## BaCu2LaO5 (P4/mmm, no. 123)
r²SCAN results
magnetization M: 0.00 μ_B/atom

## ErHTe (P6_3/mmc, no. 194)
PBE results
remark: 4f moments left out
magnetization M: 0.00 μ_B/atom

## UO3 (Pm-3m)
LDA results
cell volume per atom: 17.3 Å³/atom
measured: volume = 18.06 Å³/atom (diffraction)

## Be2(BH4)F3 (C2)
r²SCAN+rVV10 results
E_f: -1.63 eV/atom

## Hf2Mg3Nb2S8 (Cm, no. 8)
HSE06 results
calculated band gap Eg: 0.70 eV

## LaO4P (I-42m, no. 121)
r²SCAN results
magnetization M: 0.00 μ_B/atom

## K4S10Sc3Ti2 (C2/m, no. 12)
PBEsol results
E_f: -1.66 eV/atom

## IOSc (C2/m, no. 12)
r²SCAN+rVV10 results
ρ_calc: 4.67 g/cm³
signed distance to the hull of all other phases (positive above): -25 meV per atom
atomization energy per atom: 5.68 eV/atom

## AgPS3 (C2/m, no. 12)
r²SCAN+D4 results
E_f: -0.24 eV/atom

## HfNi3 (R-3m, no. 166)
r²SCAN results
shear elastic modulus: 92 GPa
E: 239 GPa

## Au2BaC6CdN6 (P1, no. 1)
r²SCAN results
cell volume per atom: 21.8 Å³/atom

## HfO4Ra2 (I4/mmm, no. 139)
r²SCAN results
remark: without LO-TO splitting
highest phonon wavenumber at q = 0 (without LO–TO splitting): 527 1/cm

## F15Ni2Pd3Rb5 (R-3m, no. 166)
r²SCAN linear response results
width of the magnon spectrum calculated by linear response: 289 meV

## Ca3Ga2N4 (C2/c)
HSE06 results
E_f: -0.76 eV/atom

## CePt (Pm-3m)
PBE results
cell volume per atom: 22.8 Å³/atom
measured: CePt (Cmcm): volume = 23.78 Å³/atom (diffraction)

## AlMn2O6Rb (R-3, no. 148)
r²SCAN+rVV10 results
ρ_calc: 3.79 g/cm³
signed distance to the hull of all other phases (positive above): 9 meV per atom
atomization energy per atom: 5.29 eV/atom